We ran DFT-r2SCAN on PtAuO2 (space group P2/m, monoclinic) and found that its electronic DOS in a window of about ±0.2 eV centered on the Fermi energy is 0.343 states/eV per atom.

We ran DFT (LDA) on Mo3WSe8 (space group P-6m2, hexagonal) and found that its calculated energy band gap is 0.86 eV.

We ran SevenNet-l3i5 (machine-learned potential) on PtCu5Al4 (space group P3m1, trigonal) and found that its G_VRH is 39.19 GPa, its E_VRH is 106.5 GPa, its elastic modulus C11 is 196.7 GPa, its elastic modulus C12 is 121.6 GPa, its elastic modulus C13 is 88.64 GPa and its elastic modulus C33 is 161.8 GPa.

When SnSeTe (space group P-3m1, trigonal) is calculated with HSE06+D3(BJ), the electronic DOS in a window of about ±0.4 eV centered on the Fermi energy is 0.360 states/eV per atom.

When Hf2Mn3Ni (space group R-3m) is calculated with PET-OMat-S (machine-learned potential), the elastic modulus C44 is 75.76 GPa, the ν (Hill average) is 0.343, the longitudinal wave velocity of the polycrystalline aggregate is 4.887 km s⁻¹, the polycrystalline transverse sound velocity is 2.388 km s⁻¹ and the θ_D from elastic constants is 332.8 K.

When Cu2SnTe3 (space group Cm, monoclinic) (ordered Cm structure) is calculated with EV93, the electronic DOS in a window of about ±0.4 eV centered on the Fermi energy is 0.374 states/eV per atom.

We ran DFT-HSE06 on BaCdIrZn6 (space group P3m1, trigonal) and found that its calculated energy band gap is 0.00 eV.

We ran DFT (LDA) on C12H12N2S2 (space group P-1, triclinic) (pressure: 3 GPa) and found that its hole conductivity effective mass (directional harmonic mean) is 1.371 m_e.

When ScPtNS (space group P4/mmm, tetragonal) is calculated with DFT-r2SCAN, the ΔE_f is -0.77 eV per atom.

We ran BEEF-vdW on HfZrNbN2 (space group R3m, rhombohedral) and found that its electronic DOS in a window of about ±0.2 eV centered on the Fermi energy is 0.372 states/eV per atom.

We ran TASK on BaAl2Fe2O7 (space group P63/m) (at 4.5 GPa) (remark: doubtful) and found that its hole conductivity effective mass (directional harmonic mean) is 1.964 m_e.

When Pt2CuZn (space group Pmmm, orthorhombic) is calculated with TM, the electronic DOS in a window of about ±0.2 eV centered on the Fermi energy is 0.351 states/eV per atom, the avg. Fermi velocity v_F is 7.232 10⁵ m/s and the structural energy difference relative to the I4/mmm form is 7.48 meV atom⁻¹.

When rock-salt CdTe (space group Fm-3m) is calculated with MS-B86bl, the volume per atom is 28.0 Å^3/atom. In the lab, CdTe (F-43m) shows a volume of 34.01 Å³/atom (diffraction).

When LiAlSnPbO6 (space group R3, rhombohedral) is calculated with DFT (LDA) (remark: doubtful), the hole conductivity effective mass (directional harmonic mean) is 1.982 m_e.

When 8H-zinc sulfide (biaxial ε_∥ = +1.2%, (11-20) plane) is calculated with DFT-HSE06, the calculated energy band gap is 3.18 eV. When unstrained ZnS (8H, P63mc) is measured, the band gap is 3.83 eV.

We ran DFT-r2SCAN on mercury sulfide (space group R3m, rhombohedral) and found that its ΔE_f is -0.19 eV per atom. In experiments on HgS (P3121), the formation enthalpy is -58.2 kJ/mol, or -0.302 eV/atom (298 K, red form).

When Mo2RhNi (space group Pmmn, orthorhombic) is calculated with MACE-MPA-0 (machine-learned potential), the bulk modulus is 250 GPa.

We ran rev-vdW-DF2 on ZnZr4In5 (space group P4/mmm) (remark: doubtful: it includes the strain energy of another functional's geometry) and found that its ΔE_f is -0.22 eV per atom.

We ran DFT-PBEsol on Ca2Ir4ZnSn3 (space group P-4m2, tetragonal) and found that its minimum optical phonon frequency ω_min at the Γ point (imaginary modes negative) is 36.64 cm-1.

When CrPt4RhP (space group P4/mmm, tetragonal) is calculated with BEEF-vdW, the ΔE_f is -0.28 eV per atom.

We ran HSE12s on VWB4 (space group Pmma) and found that its volume per atom is 8.1 Å^3/atom.

We ran BLYP+U+D4 on MgZn3Se4 (space group Cc, monoclinic) and found that its volume per atom is 23.9 Å^3/atom.

When RbFeO6I (space group P312, trigonal) (pressure: 5 GPa) is calculated with DFT-r2SCAN, the magnetic moment per atom is 0.22 μB/atom.

When CMn2 (space group C2/m, monoclinic) (AFM ↑↓↑↓) is calculated with AM05, the electronic DOS in a window of about ±0.4 eV centered on the Fermi energy is 1.173 states/eV per atom and the largest single-site spin moment (m_max) is 1.378 μB.

When aluminum arsenate (space group C222_1, orthorhombic) is calculated with DFT-HSE06, the d_max from O to its first coordination shell is 1.746 Å.

We ran SevenNet-0 (machine-learned potential) on PtAgRu6 (space group P4/mmm, tetragonal) and found that its minimum optical phonon frequency ω_min at the Γ point (imaginary modes negative) is -173.2 cm-1.

When orthorhombic MnAl6 (-0.8% axial strain in the [010] direction) is calculated with DFT-PBEsol, the electronic DOS in a window of about ±0.4 eV centered on the Fermi energy is 0.333 states/eV per atom, the E_strain is 0.537 meV atom⁻¹ and the uniaxial stress (+ tensile, − compressive) is -1.451 GPa.

We ran DFT-r2SCAN on Zr2WSi2 (space group P4/mbm, tetragonal) (biaxial ε_∥ = +0.8%, (001) plane) and found that its volume per atom is 17.2 Å^3/atom.

We ran MS2 on Ti2Pt6B (space group Fm-3m, cubic) and found that its electronic DOS in a window of about ±0.2 eV centered on the Fermi energy is 1.139 states/eV per atom, its degree of spin polarisation around E_F is 70.49 % and its largest single-site spin moment (m_max) is 0.767 μB.

We ran HSE06+D3 on Ga4Al4Te3SeS4 (space group P3m1, trigonal) (-4.5% axial strain in the [11-20] direction) and found that its lattice parameter a is 7.557 Å, its lattice constant c is 8.396 Å, its crystal density is 4.025 g/cm^3, its mean nearest-neighbour distance is 2.411 Å, its minimum first-shell coordination distance d_min of Te is 2.575 Å and its d_max from Te to its first coordination shell is 2.606 Å.

We ran DFT-PBEsol on Co2Pt2NiAl5 (space group Amm2, orthorhombic) (+2.4% axial strain in the [010] direction) and found that its volume per atom is 12.7 Å^3/atom.

When Sc4TeS2 (space group Cmcm, orthorhombic) ((010) in-plane biaxial strain of +1.5%, no out-of-plane cell relaxation) is calculated with SevenNet-0 (machine-learned potential), the E_strain is 4.981 meV atom⁻¹ and the average in-plane stress (tensile positive) is 2.528 GPa.